Computed values

| crystal | symmetry | system | observed | method | remark | result |
|---|---|---|---|---|---|---|
| monoclinic ordered MoS0.5SeTe0.5 | Pm, No. 6 | (001) plane strained biaxially by -2% | - | SevenNet-l3i5+D3(BJ) (machine-learned potential) | - | energy relative to the unstrained cell 9.633 meV/atom; mean in-plane stress, positive in tension -3.896 GPa |
| trigonal ordered Cs0.5Na0.5ZnP | P-3m1, No. 164 | - | - | vdW-DF3-opt2 | - | mean electron effective mass 0.42 electron masses |
| trigonal Al1 Ru3 Ti2 | P-3m1, No. 164 | - | - | r²SCAN | - | bulk modulus 230 GPa |
| HfCuSn | P4/nmm | - | - | PBEsol | - | bulk modulus 129 GPa |
| triclinic P1 S2 Se1 Zn1 | P-1, No. 2 | - | - | HSE06+D3 | - | volume 21 Å³ per atom |
| cubic Fe1 Ga1 Rh1 Zr1 | F-43m, No. 216 | - | - | MS-B86bl | - | volume 15 Å³ per atom |
| hexagonal Ag1 Au1 Na2 Se2 | P-6m2, No. 187 | - | - | r²SCAN | - | lowest optical phonon at the zone centre (negative if imaginary) 32.91 cm⁻¹ |
| orthorhombic Br3 Cs1 Pb1 | Cmcm, No. 63 | (010) plane strained biaxially by +2.4% | - | PBEsol | - | theoretical band gap 2.4 eV |
| rhombohedral Ba2 Bi1 O6 Os1 | R-3, No. 148 | uniaxial strain ∥ [1-100]: +1.5% | - | PBEsol | not the ground state | lowest optical phonon at the zone centre (negative if imaginary) 67.55 cm⁻¹ |
| SnSi2Ge3 | Cm | -1% biaxial strain in the (001) plane | - | r²SCAN | - | longest distance from Sn to its first shell of neighbours 2.627 Å; strain normal to the (001) plane 0.599 % |
| monoclinic Ag1 Ga1 Mg1 Se3 | Cm, No. 8 | - | - | HSE06 | - | volume 26 Å³ per atom |
| orthorhombic Nb2 Si6 Ta1 | C222, No. 21 | - | - | r²SCAN | - | density of states within about 0.2 eV of the Fermi level 0.344 states/eV per atom |
| tetragonal Ca1 In1 N1 | P4/nmm, No. 129 | - | - | MS-B86bl | - | volume 19 Å³ per atom |
| tetragonal La1 P1 Rh1 | I41md, No. 109 | - | - | PET-OMat-S (machine-learned potential) | - | lowest optical phonon at the zone centre (negative if imaginary) 73.10 cm⁻¹ |
| tetragonal ordered Mg0.2Cd0.4Zn0.4Se | I-4m2, No. 119 | - | - | PBEsol | - | mean electron effective mass 0.09 electron masses |
| monoclinic Ba1 Br2 Cd1 O2 Pb1 | Cm, No. 8 | - | - | r²SCAN | - | density 6.209 g/cm³; mean distance to the nearest neighbour 2.451 Å; lattice constant a 12.42 Å; lattice constant b 4.084 Å; lattice constant c 8.036 Å; β of the conventional cell 121.7 ° |
| herzenbergite (SnS) | - | uniaxial strain ∥ [001]: +2% | unstrained SnS (orthorhombic layered Pmcn, Pnma): smallest direct gap = 1.29 eV (300 K, polarised photoluminescence) | optPBE-vdW | - | theoretical smallest direct gap 1.292 eV |
| orthorhombic ordered In0.5Al0.5P0.5As0.5 | Pmm2, No. 25 | +1.5% uniaxial deformation along [001], cell otherwise fixed | - | GFN1-xTB (tight binding) | - | energy relative to the unstrained cell 1.322 meV/atom; uniaxial stress, positive in tension 1.181 GPa |
| C40 VSi2 | P6222, No. 180 | (11-20) in-plane biaxial strain of +2%, no out-of-plane cell relaxation | - | MACE-MPA-0 (machine-learned potential) | - | lowest optical phonon at the zone centre (negative if imaginary) 180.8 cm⁻¹ |
| ScNbIn | I4mm | - | - | r²SCAN+SOC | - | volume 21 Å³ per atom |
| rhombohedral P | R-3m, No. 166 | pressurized to 6 GPa | - | HSE06+D3 | - | change in volume -34.40 % |
| monoclinic Hf2 S5 Se1 Ti1 | Cm, No. 8 | - | - | rVV10 | - | formation energy -1.5 eV per atom |
| triclinic Cd2 Mg1 S6 Zn3 | P1, No. 1 | - | - | MACE-MPA-0 (machine-learned potential) | - | volume 23 Å³ per atom |
| trigonal As3 B4 In2 Sb3 | P3m1, No. 156 | - | - | PET-MAD-S 1.6 (machine-learned potential) | without LO-TO splitting | highest zone-center phonon frequency 643 cm⁻¹ |